Calculated properties

rock-salt TiN [Fm-3m], at 3 GPa | MEAM (force field) | volume 9.4 Å³/atom; vs expt.: TiN (Fm-3m) at ambient pressure: volume 9.51 Å³/atom (diffraction)
wurtzite ZnS [P63mc], +3% biaxial strain in the (0001) plane, other dimensions held | PBEsol | calculated band gap 1.91 eV; vs expt.: unstrained ZnS (2H, P63mc): band gap 3.91 eV (2 K, gap at Gamma)